{"formula": "Pt6GeSi2", "sg": "P-62m", "case": "+2% biaxial strain in the (0001) plane", "xc": "PET-OMat-S (machine-learned potential)", "cell volume per atom [Å^3/atom]": 15.4}
{"formula": "GaIn5SSe5", "sg": "P3m1", "xc": "PBE+D3(BJ)", "ΔE_f [eV/atom]": -0.49}
{"formula": "Ta2Nb4C3", "sg": "C2/m", "case": "C2/m order with 44% unlike pairs", "xc": "r2SCAN meta-GGA", "density of states within about 0.2 eV of the Fermi energy [states/eV per atom]": 0.246, "ΔE relative to the C2/m ordered structure (50% unlike pairs) [meV per atom]": -0.117}
{"formula": "NbO8Rb3", "sg": "I-42m", "xc": "r²SCAN+D3(BJ)", "remark": "doubtful: it includes the strain energy of another functional's geometry", "ΔE_f [eV/atom]": -1.56}
{"formula": "CuLi2NaSe4Ti", "sg": "P-42m", "case": "-2% equibiaxial strain in (001)", "xc": "DFT (PBE)", "unit cell dimension a [angstrom]": 6.165, "c [angstrom]": 5.818, "ρ [g cm⁻³]": 3.486, "mean distance to the closest neighbouring atom [angstrom]": 2.496, "minimum first-shell coordination distance d_min of Li [angstrom]": 2.593, "maximum distance from Li to its first-shell neighbors [angstrom]": 2.593}
{"formula": "GePt6Ta", "sg": "P4/mmm", "case": "under 1.5 GPa pressure", "xc": "DFT (PBEsol)", "unit cell dimension a [angstrom]": 3.927, "c [angstrom]": 7.883, "ρ [g cm⁻³]": 19.45, "mean distance to the closest neighbouring atom [angstrom]": 2.758, "Ta-site bond length averaged over the 12 nearest neighbours [angstrom]": 2.760}
{"formula": "PtS4Se2Sn2", "case": "isolated sheet, both in-plane lattice constants changed by +1.6%", "xc": "r2SCAN meta-GGA", "electron affinity (EA) [eV]": 4.88}
{"formula": "Au", "sg": "Fm-3m", "xc": "LAK", "C44 [GPa]": 15.54, "experimental value": "C44 42 GPa (cubic, single crystal, 296.5 K)"}
{"formula": "CaPt5", "sg": "P6/mmm", "case": "+1% equibiaxial strain in (11-20)", "xc": "DFT (PBEsol)", "unit cell dimension a [angstrom]": 5.343, "c [angstrom]": 4.416, "ρ [g cm⁻³]": 15.59, "mean distance to the closest neighbouring atom [angstrom]": 2.728, "minimum first-shell coordination distance d_min of Pt [angstrom]": 2.634, "maximum distance from Pt to its first-shell neighbors [angstrom]": 2.695, "experimental value": "unstrained CaPt5 (P6/mmm): a = 5.322, c = 4.368 Å"}
{"formula": "InMo3Te3", "sg": "P6_3/m", "case": "+3% equibiaxial strain in (0001)", "xc": "DFT-LDA", "cell volume per atom [Å^3/atom]": 25.1}
{"formula": "ordered Ge0.125Si0.875", "sg": "P-4m2", "xc": "Tersoff (force field)", "frequency of the lowest Γ-point optical mode (negative values denote imaginary frequencies) [1/cm]": 135.0}
{"formula": "Ge2Ni3RuSi2", "sg": "Pm", "xc": "DFT (PBEsol)", "cell volume per atom [Å^3/atom]": 12.8}
{"formula": "As2Ga3P", "sg": "I-4m2", "case": "cell parameters taken from In3PAs2", "xc": "DFT (PBE)", "mean distance to the closest neighbouring atom [angstrom]": 2.637, "Ga-site bond length averaged over the 4 nearest neighbours [angstrom]": 2.647}
{"formula": "LuO4Ta", "sg": "I-4m2", "xc": "DFT-LDA", "bulk modulus K [GPa]": 191}
{"formula": "I2La", "case": "isolated sheet", "xc": "DFT-LDA", "density of states within about 0.2 eV of the Fermi energy [states/eV per atom]": 0.370}
{"formula": "GeHfO4", "sg": "F-43m", "xc": "PBE+U", "Hill shear modulus [GPa]": 18.19, "Young's modulus (Voigt–Reuss–Hill average) [GPa]": 51.26, "C11 [GPa]": 109.8, "C12 [GPa]": 86.00, "C44 [GPa]": 24.19}
{"formula": "O2PbZn", "sg": "P4mm", "case": "+1.6% strain applied along the [110] axis", "xc": "HSE06@PBE", "calculated electronic band gap [eV]": 2.89}
{"formula": "O4SiTi", "sg": "C2", "case": "-1% equibiaxial strain in (010)", "xc": "MACE-MPA-0 (machine-learned potential)", "cell volume per atom [Å^3/atom]": 15.7}
{"formula": "Sn2GeC", "sg": "P-4m2", "case": "+2% biaxial strain in the (001) plane", "xc": "DFT (PBE)", "average Fermi velocity [10⁵ m/s]": 3.493, "E_strained − E_unstrained [meV per atom]": 5.084, "half-trace of the in-plane stress tensor (compression negative) [GPa]": 2.026}
{"formula": "ordered RuGe0.25Si0.75", "sg": "R3", "xc": "MACE-MPA-0 (machine-learned potential)", "Hill shear modulus [GPa]": 107.2, "Young's modulus (Voigt–Reuss–Hill average) [GPa]": 266.0, "C11 [GPa]": 341.5, "C12 [GPa]": 110.4, "C13 [GPa]": 73.08, "C33 [GPa]": 341.1}
{"formula": "SrEu", "sg": "Cmmm", "case": "+1.5% shear strain between [010] and [001]", "xc": "DFT (PBEsol)", "density of states within about 0.4 eV of the Fermi energy [states/eV per atom]": 2.193, "largest on-site spin moment [μB]": 7.114, "E_strained − E_unstrained [meV per atom]": 0.057, "shearing stress (τ) [GPa]": 0.030}
{"formula": "Co3Fe", "sg": "Pm-3m", "xc": "optB88-vdW", "net magnetization [μB/atom]": 1.82}
{"formula": "ordered PtGe0.5Si0.5", "sg": "Pmc2_1", "xc": "DFT (PBE)", "cell volume per atom [Å^3/atom]": 16.2}
{"formula": "CSi6Sn", "sg": "P-42m", "case": "+2.25% strain along the [001] axis, no transverse cell relaxation", "xc": "rSCAN", "E_strained − E_unstrained [meV per atom]": 4.371, "tension-positive uniaxial stress [GPa]": 3.412}